DFT results

- ilmenite-type MnIrO$_3$: GGA-PBEsol (remark: not the ground state) total magnetic moment per atom 0.00 Bohr magnetons per atom
- ZrPtGe (space group F$\bar{4}$3m), under 4.5 GPa pressure: GGA-PBEsol volume 18.7 Å³ per atom [observed: ZrPtGe (Pnma) at ambient pressure: volume 16.91 Å³/atom (295 K, diffraction)]
- Ga$_3$P$_2$As (space group Pmn2$_1$): GGA-PBEsol calculated smallest valence-to-conduction band gap at the same k-point 1.186 eV
- cadmium(II) selenide (space group R3m), with the lattice vectors of CdS: r²SCAN (remark: without LO-TO splitting) highest phonon wavenumber at q = 0 (without LO–TO splitting) 234 cm^-1
- TiRu2PtAl2 (space group Cmmm): optB86b-vdW (remark: doubtful: it includes the strain energy of another functional's geometry) heat of formation -0.86 eV/atom
- V$_2$CuRuNi$_2$Ga$_2$ (space group C222): HSE volume 12.5 Å³ per atom
- Rb$_2$AsCl$_5$ (space group I4mm): MACE-MPA-0 (machine-learned potential) Hill-averaged shear modulus G$_H$ 5.92 GPa, E$_{VRH}$ 14.94 GPa, elastic stiffness constant C$_{11}$ 19.02 GPa, elastic stiffness constant C$_{12}$ 6.58 GPa, elastic stiffness constant C$_{13}$ 6.34 GPa, elastic stiffness constant C$_{33}$ 17.52 GPa
- La$_2$AsTe (space group R$\bar{3}$m), +0.5% biaxial strain parallel to (11$\bar{2}$0): HSE calculated band gap 0.00 eV